First-principles data

When SnTiS$_2$Se$_2$ in C2/m, no. 12 (under uniaxial strain of +3% in the [010] direction, other dimensions fixed) is calculated with PBEsol, the N(E) within ~0.2 eV of E$_F$ is 0.274 states/eV per atom.
We ran PBE on a 2D form of TaTiS$_2$Te$_2$ (-2% in-plane biaxial strain) and found that its N(E) within ~0.2 eV of E$_F$ is 0.594 states/eV per atom.
When AuLi$_2$ in R3m, no. 160 is calculated with PBE, the N(E) within ~0.2 eV of E$_F$ is 0.348 states/eV per atom and the average v$_F$ is 8.367 10⁵ m/s.
We ran PBE on CuGaO$_2$ (copper(I) gallium oxide) in Cmc2$_1$, no. 36 (+0.75% isotropic strain within the (001) plane) and found that its N(E) within ~0.2 eV of E$_F$ is 0.365 states/eV per atom.
We ran r2SCAN on Cu$_5$Ca in P6/mmm, no. 191 and found that its N(E) within ~0.2 eV of E$_F$ is 0.403 states/eV per atom.
When PdPtSi in Pm, no. 6 is calculated with PBEsol, the N(E) within ~0.2 eV of E$_F$ is 0.198 states/eV per atom.
We ran r2SCAN+SOC on WGeSi in I4mm (at 6 GPa) and found that its N(E) within ~0.2 eV of E$_F$ is 0.091 states/eV per atom.
We ran PBEsol on AgGeN in P6$_3$mc, no. 186 and found that its N(E) within ~0.2 eV of E$_F$ is 0.021 states/eV per atom.
We ran PBE on Sn$_2$Ni$_3$Sb$_2$ in Cm, no. 8 (-0.8% isotropic strain within the (001) plane) and found that its N(E) within ~0.2 eV of E$_F$ is 0.408 states/eV per atom.
When LaCuGa2 in Cmmm (at 9 GPa) is calculated with rev-vdW-DF2, the N(E) within ~0.2 eV of E$_F$ is 0.701 states/eV per atom.
In experiments on Ni0.5Pt0.5 (alloy, Fm-3m), the ordered moment is 0.28 μB (for Ni, magnetic diffuse neutron scattering). We ran PBEsol on PtNi in P$\bar{6}$m2, no. 187 and found that its N(E) within ~0.2 eV of E$_F$ is 1.694 states/eV per atom, its average v$_F$ is 2.458 10⁵ m/s, its spin polarization near the Fermi level is -74.31 %, its largest on-site spin moment is 0.801 μ_B, its polarization-averaged intraband plasma energy is 6.215 eV and its intraband plasma frequency ω$_p$ (E ∥ ab) is 6.743 eV.
We ran LDA on CdPt$_5$As in P4/mmm, no. 123 (at the lattice parameters of Pt$_5$InAs) and found that its N(E) within ~0.2 eV of E$_F$ is 0.517 states/eV per atom.
We ran LDA on Al$_3$B$_5$C in Amm2, no. 38 (+3% isotropic strain within the (001) plane) and found that its N(E) within ~0.2 eV of E$_F$ is 0.183 states/eV per atom.
When CrCTe in Cmc2$_1$, no. 36 (at the lattice parameters of MoCTe) is calculated with PBE, the N(E) within ~0.2 eV of E$_F$ is 0.449 states/eV per atom, the spin polarization near the Fermi level is 28.61 % and the largest on-site spin moment is 2.208 μ_B.
When rock-salt HfC in Fm-3m (+2% uniaxial strain along [001]) is calculated with PBE+SOC, the N(E) within ~0.2 eV of E$_F$ is 0.133 states/eV per atom.
We ran RPBE on GaPt$_2$Sb in Pmn2$_1$, no. 31 (+2.4% isotropic strain within the (001) plane) and found that its N(E) within ~0.2 eV of E$_F$ is 0.267 states/eV per atom.